Simulation summary

At the revPBE level, magnesite (MgCO3) (space group R-3c) shows a V/N of 10.0 Å^3/atom. As measured, MgCO3 (R-3c) has a volume of 9.32 Å³/atom (diffraction). According to GGA-PBEsol, InGaAlP3 (space group P3m1) (-1.5% uniaxial strain along [1-100]) has a calculated bandgap of 0.86 eV. According to PBE+U, Sr2LuVO6 (space group Fm-3m) has an a-axis lattice constant of 8.106 Å. According to GGA-PBEsol, Ru3Ir (space group Pmm2) (+0.75% biaxial strain in the (010) plane) has an electronic density of states near the Fermi level (within about 0.2 eV) of 0.794 states/eV per atom, an average band velocity magnitude at E_F of 5.889 10⁵ m/s, a total energy per atom referenced to zero strain of 3.478 meV per atom and an average in-plane stress (tensile positive) of 5.482 GPa. According to PBE+D3(BJ), AuAlO2 (space group P3m1) (remark: doubtful) has an electronic density of states near the Fermi level (within about 0.2 eV) of 0.495 states/eV per atom. According to SCAN, Pb2RuTaO6 (space group P4/mmm) has a net spin moment of 0.10 μ_B/atom. At the r²SCAN level, Ta3Nb5C8 (space group P3m1) (with the lattice vectors of Ta3Nb5N8) shows a ⟨d_NN⟩ of 2.229 Å and a C-site bond length averaged over the 6 nearest neighbours of 2.230 Å. At the rSCAN level, HfZrSe2Te2 (space group P-3m1) shows an electronic density of states near the Fermi level (within about 0.2 eV) of 0.211 states/eV per atom. According to r²SCAN, CaMg4Nd (space group F-43m) (remark: not the ground state) has an electronic density of states near the Fermi level (within about 0.2 eV) of 1.354 states/eV per atom, a spin polarisation in the vicinity of the Fermi level of 43.73 % and a largest atomic spin magnetic moment of 3.744 μ_B. According to HSE06@PBE, 3R-MoSSe ((0001)-plane biaxial strain: +2%) has a calculated smallest direct gap of 1.889 eV. According to MACE-MPA-0+D3(BJ) (machine-learned potential), Pb2ZrTiO6 (space group P4mm) has an energy relative to the Pmm2 phase of -7.87 meV per atom. According to HSE03, Ba3ZrTi2O9 (space group P4/mmm) ((100)-plane biaxial strain: +1.5%) has a calculated smallest direct gap of 3.115 eV. At the PET-OMAD-S (machine-learned potential) level, Ta2O5 (space group Pmmn) (+0.75% strain applied along the [010] axis) shows a V/N of 13.8 Å^3/atom. Measurements on unstrained Ta2O5 (Pmmm) find a volume of 12.73 Å³/atom (diffraction). According to HSE, Ge2ZrTiO6 (space group Fm-3m) has a calculated smallest direct gap of 2.867 eV. According to GFN1-xTB (tight binding), GeSi2N4 (space group Cc) (-1% strain applied along the [001] axis) has an electron effective mass m* of 0.71 mₑ. At the GGA-PBEsol level, VWN2 (space group Pmm2) (at 5 GPa) shows an a-axis lattice constant of 2.736 Å, a cell parameter along the b axis of 2.788 Å, a c-axis length of 4.803 Å, a theoretical density of 11.92 g/cc, a ⟨d_NN⟩ of 2.097 Å and a minimum first-shell distance around W of 2.114 Å. At the GGA-PBE level, α-quartz GeO2 (space group P3121) shows a V/N of 14.4 Å^3/atom. As measured, it has a volume of 13.53 Å³/atom (diffraction). At the PET-MAD-S 1.6 (machine-learned potential) level, HfTiO4 (space group I-4m2) (+1.5% biaxial strain in the (001) plane, other dimensions held) shows a total energy per atom referenced to zero strain of 7.967 meV per atom and an average in-plane stress (tensile positive) of 6.458 GPa. According to GGA-PBEsol, MgCdS2 (space group R3m) ((10-10)-plane biaxial strain: +1.5%) has a lowest ω_opt(Γ) (< 0 if imaginary) of 59.40 1/cm, a mean high-frequency relative permittivity of 5.078 and a directionally averaged long-wavelength refractive index of 2.253. According to SevenNet-0 (machine-learned potential), Sn4Ge3Si3 (space group R3m) (+1.8% shear deformation between [11-20] and [0001]) has a total energy per atom referenced to zero strain of 0.192 meV per atom and a τ_shear of 0.145 GPa. At the GGA-PBEsol level, Na4Cd2CS2 (space group P4/mmm) (with the lattice vectors of Na4Mg2CS2) shows an electronic density of states near the Fermi level (within about 0.2 eV) of 0.382 states/eV per atom. According to GGA-PBEsol, Ti2TaVC4 (space group C2/m) ((001)-plane biaxial strain: -1.5%) has a d_max from Ti to its first coordination shell of 2.200 Å and a strain perpendicular to the (001) plane of 0.800 %. At the GGA-PBE level, an atomically thin sheet of GaSe (in-plane uniaxial ε = +3%, ⊥ shortest lattice translation, other dimensions kept constant) shows a calculated smallest direct gap of 1.600 eV. At the MACE-MPA-0 (machine-learned potential) level, Pd3Cu (space group I4/mmm) shows a G_VRH of 49.38 GPa, an E_VRH of 133.1 GPa, a C11 of 175.6 GPa, a C12 of 137.4 GPa, a C13 of 125.0 GPa and a C33 of 185.2 GPa. At the MACE-MPA-0 (machine-learned potential) level, SnW2SiO8 (space group Imm2) (remark: without LO-TO splitting) shows a highest Γ-point phonon frequency of 750 1/cm. According to GGA-PBEsol, VNbAs2Cl2 (space group P2/m) ((010)-plane biaxial strain: +2%) has an a-axis lattice constant of 6.027 Å, a cell parameter along the b axis of 3.229 Å, a c-axis length of 6.609 Å, a theoretical density of 5.167 g/cc, a ⟨d_NN⟩ of 2.458 Å and a minimum first-shell distance around Cl of 2.386 Å. According to PET-OMAD-S (machine-learned potential), Ag2CuSn (space group Pmm2) (+4.5% shear deformation between [001] and [100]) has a total energy per atom referenced to zero strain of 3.695 meV per atom and a τ_shear of 1.460 GPa. At the GGA-PBE level, YO (space group F-43m) (-1% biaxial strain in the (110) plane) shows a calculated bandgap of 0.00 eV. At the rev-vdW-DF2 level, Ge4SSe2Te (space group Pm) (-1.5% strain applied along the [010] axis) (remark: doubtful) shows an electron effective mass m* of 0.25 mₑ. At the GGA-PBE level, PtCu2 (space group C2/m) shows a V/N of 13.3 Å^3/atom. According to GGA-PBEsol, PdPtNi6 (space group P4/mmm) (+3.38% shear deformation between [001] and [110]) has a net spin moment of 0.61 μ_B/atom. According to MACE-MPA-0+D3(BJ) (machine-learned potential), spinel MnGa2O4 (+3% strain applied along the [110] axis) has a V/N of 11.2 Å^3/atom.